DFT results

formula; space group; functional; result; experiment
orthorhombic Zn5Fe3; Cmmm; the RPA on formation and cohesion (on r²SCAN's orbitals); "RPA cohesive energy 2.28 eV per atom; RPA energy of formation ΔEf -0.009 eV per atom"; -
zinc gallate spinel; -; the RPA on formation and cohesion (on r²SCAN's orbitals); "RPA cohesive energy 4.42 eV per atom; RPA energy of formation ΔEf -2.08 eV per atom"; -
cubic Ir6Sc2C; Fm-3m; the RPA on formation and cohesion (on r²SCAN's orbitals); "RPA cohesive energy 7.11 eV per atom; RPA energy of formation ΔEf -0.612 eV per atom"; -
monoclinic AsSe2; C2; the RPA on formation and cohesion (on r²SCAN's orbitals); "RPA cohesive energy 2.64 eV per atom; RPA energy of formation ΔEf -0.12 eV per atom"; -
orthorhombic InAu3Pd; Cmcm; the RPA on formation and cohesion (on r²SCAN's orbitals); RPA cohesive energy 3.45 eV per atom; -
trigonal MgCa2SrSi2O8; P-3; the RPA on formation and cohesion (on r²SCAN's orbitals); "RPA cohesive energy 5.77 eV per atom; RPA energy of formation ΔEf -3.30 eV per atom"; -
tetragonal Al2SiTe; I-42d; the RPA on formation and cohesion (on r²SCAN's orbitals); "RPA cohesive energy 3.56 eV per atom; RPA energy of formation ΔEf -0.28 eV per atom"; -
monoclinic As2Se3; P21/c; the RPA on formation and cohesion (on r²SCAN's orbitals); "RPA cohesive energy 2.70 eV per atom; RPA energy of formation ΔEf -0.15 eV per atom"; "formation enthalpy = -86.11 kJ/mol (powder, 298.15 K, fluorine combustion calorimetry); As2Se3 (phase not stated): cohesive energy = 2.93 eV per atom (heats of formation)"